Simulation summary

At the PBEsol level, the rubidium lithium nickel fluoride Rb2LiNiF6 (Fm-3m, cubic) (ferromagnetic order) shows a volume per atom of 13.2 Å3/atom.
At the r2SCAN level, Sr2Cu2MgO2Se2 (I4/mmm, tetragonal) (at p = 16 GPa) shows a volume per atom of 14.5 Å3/atom.
According to PET-MAD-S 1.6 (machine-learned potential), BeZn3Se4 (P-43m) (-3% uniaxial strain along [001]) has a volume per atom of 21.0 Å3/atom.
According to HSEsol, the lithium lutetium nickel germanide LiLuNiGe (F-43m, cubic) has a volume per atom of 14.4 Å3/atom.
According to r2SCAN, the gallium aluminum indium nitride Ga4AlInN6 (R3, rhombohedral) (-1% (11-20) biaxial strain) has a volume per atom of 11.7 Å3/atom.
According to r2SCAN, RePd6Au2 (C2/m) has a volume per atom of 15.4 Å3/atom.
At the MACE-MPA-0 (machine-learned potential) level, the magnesium scandium nitride MgSc2N (P63/mmc, hexagonal) (-1.5% (0001) biaxial strain) shows a volume per atom of 17.5 Å3/atom.
According to r2SCAN, Cu3Au-type Pt3Sn (uniaxially strained by -2% along [111]) has a volume per atom of 16.2 Å3/atom. Experimentally, unstrained Pt3Sn (Pm-3m) has a volume of 16.00 Å³/atom (diffraction).
At the r2SCAN level, the Pd-Cu-In-Bi compound PdCuIn2Bi4 (P3m1, trigonal) shows a volume per atom of 26.7 Å3/atom.
According to PBEsol, the magnesium mercury selenide Mg5Hg2Se7 (R3m, rhombohedral) has a volume per atom of 27.0 Å3/atom.
According to GFN1-xTB (tight binding), Ti6C5S (C2/m) (at 3 GPa) has a volume per atom of 10.6 Å3/atom.
At the MACE-MPA-0 (machine-learned potential) level, the cesium scandium sulfide CsScS2 (R-3m, rhombohedral) shows a volume per atom of 26.3 Å3/atom.
At the BEEF-vdW level, the zirconium titanium nickel germanide ZrTiNi2Ge4 (P4mm, tetragonal) shows a volume per atom of 15.7 Å3/atom.
According to r2SCAN, the lithium rhodium selenide LiRhSe2 (P-3m1, trigonal) (at p = 16 GPa) has a volume per atom of 15.0 Å3/atom.
According to LDA, TlSnGaF6 (P3) has a volume per atom of 14.2 Å3/atom.
According to r2SCAN+rVV10, the Fe-Ga compound Fe7Ga3 (C2/m, monoclinic) has a volume per atom of 12.2 Å3/atom.
At the PET-MAD-S 1.6+D3(BJ) (machine-learned potential) level, the gallium niobium fluoride GaNbF8 (Cmmm, orthorhombic) shows a volume per atom of 12.3 Å3/atom.
At the r2SCAN level, the Al-Cu compound Al3Cu4 (I4/mmm, tetragonal) (uniaxially strained by +0.5% along [001]) shows a volume per atom of 12.8 Å3/atom.
At the PBEsol level, Cu2CdGeSeS3 (P1, triclinic) shows a volume per atom of 20.2 Å3/atom.
At the SevenNet-0 (machine-learned potential) level, La2Hf2O5Se2 (I4/mmm, tetragonal) (-1.5% (001) biaxial strain) shows a volume per atom of 18.3 Å3/atom.
At the HSE06 level, Ta2O5 (C2/m) shows a volume per atom of 18.0 Å3/atom. Experiment gives Ta2O5 (Pmmm) a volume of 12.73 Å³/atom (diffraction).
At the r2SCAN level, the palladium fluoride PdF3 (R-3c, rhombohedral) (+2.4% (10-10) biaxial strain) shows a volume per atom of 13.3 Å3/atom. Experiment gives unstrained PdF3 (R-3c) a volume of 12.78 Å³/atom (diffraction).
At the mBEEF level, the yttrium zirconium oxide Y2ZrO3 (P-3m1, trigonal) shows a volume per atom of 13.2 Å3/atom.
At the r2SCAN+D3(BJ) level, ordered SnS1.25Te0.75 (P3m1, trigonal) shows a volume per atom of 26.3 Å3/atom.